Calculated properties

According to EAM (force field), the (10-10) surface of C14 ZrAl2 (P63/mmc) (4.6 Å film) has an E_surf of 1.18 J m⁻².

According to RPBE, VCo2Si (Fm-3m) has a magnetic moment of 0.74 Bohr magnetons per atom.

At the HSE03 level, a sheet of GaNbS2Se2 (Pm) (2 layers) shows a computed energy band gap of 0.20 eV.

At the r2SCAN+D3(BJ) level, ordered In0.75Ga0.25Te0.5Se0.25S0.25 (Cm) shows a D_calc of 5.277 g/cm^3, an average nearest-neighbor distance of 2.628 Å, a lattice constant a of 17.24 Å, a unit cell dimension b of 4.072 Å, a unit cell dimension c of 7.066 Å and an interaxial angle β in the conventional cell of 98.06 deg.

At the rVV10 level, Mo3ReS7Te (P3m1) shows a density of states within about 0.4 eV of the Fermi energy of 0.192 states/eV per atom.

According to DFT (PBEsol), TiN (I4/mmm) (under -1% of biaxial strain in the (001) plane) has a lattice constant a of 2.945 Å and a unit cell dimension c of 4.220 Å.

At the DFT (PBE) level, ordered TiSi0.5Ge0.5(010) (C2/m) (7.3 Å thick layer) shows an E_surf of 1.61 J m⁻².

At the DFT-LDA level, a nanosheet of alpha-GeSe (Pnma) (1-layer slab) (remark: doubtful: it includes the strain energy of another functional's geometry) shows a formation energy from the elements of -0.11 eV per atom.

According to DFT (r2SCAN), TiSiGe(100) (Fdd2) (3.7 Å thick layer) has a density of states within about 0.2 eV of the Fermi energy of 0.534 states/eV per atom.

According to DFT (r2SCAN), a neutral missing nitrogen atom (site 3 of 6) in ordered Al0.5Ga0.5B2N3 (Pm) (calculated in a cell of 24 atoms) has a computed widest band gap in the vicinity of the Fermi level of 2.239 eV and a computed HOMO-LUMO gap of 0.286 eV.

At the DFT (PBE) level, a nanosheet of InSbTe3 (remark: doubtful) shows an IP of 5.17 eV.

At the PBE0@PBE level, a sheet of In8Te2Se5S (Pm) (1 layer) shows a computed Eg^dir of 2.929 eV.

At the PBE+D3(BJ) level, a sheet of MoSeTe (P63mc) (3 layers) (remark: doubtful) shows an IP of 5.43 eV.

According to DFT (PBEsol), ordered CdS0.5Se0.5(11-20) (P3m1) (6.3 Å thick layer) has an IP of 5.95 eV.

According to DFT-LDA, a nanosheet of WSnS3Se has a density of states within about 0.4 eV of the Fermi energy of 0.351 states/eV per atom.

According to DFT (PBE), a neutral missing indium atom in spinel ZnIn2O4 (calculated in a cell of 28 atoms) has a total magnetic moment per cell of 3 μB and a maximum atom-resolved spin moment of 0.371 μB.

At the rev-vdW-DF2 level, a nanosheet of CrTaTe4 (Pmn2_1) (2 ML) shows a magnetic moment of 0.46 Bohr magnetons per atom.

According to PET-OMat-S (machine-learned potential), HfPt2Se5Te(010) (Cm) (7.5 Å thick layer) has an E_surf of 0.64 J m⁻².

At the optB88-vdW level, neutral antisite bismuth on the manganese sublattice in KMnBi (P4/nmm) (calculated in a cell of 24 atoms) shows a total magnetic moment per cell of 4.003 μB and a maximum atom-resolved spin moment of 4.123 μB.

According to DFT (r2SCAN), CoCuSi2(010) (Pmc2_1) (16.9 Å thick layer) (remark: doubtful: it includes the strain energy of another functional's geometry) has an E_surf of 1.82 J m⁻².

According to DFT (PBE), a neutral lithium interstitial in ordered GaP0.5Sb0.5 (R3m) (calculated in a cell of 32 atoms) has a maximum host-atom displacement of 0.083 Å.

At the SCAN level, a nanosheet of hexagonal MoTe2 (1-layer slab) shows an electron affinity χ of 3.74 eV. As measured, MoTe2 (P63/mmc) has an electron affinity of 4.14 eV (film, 5.6 nm, UPS valence edge combined with the Tauc gap).

According to rev-vdW-DF2, beta-PbO (Pbcm) has a cell volume per atom of 21.0 Å^3/atom. As measured, PbO (Pbcm) has a volume of 19.30 Å³/atom (diffraction).

According to DFT (r2SCAN), YTi2Ga4(101) (I4/mmm) (8.3 Å thick layer) (remark: doubtful: it includes the strain energy of another functional's geometry) has an E_surf of 1.46 J m⁻².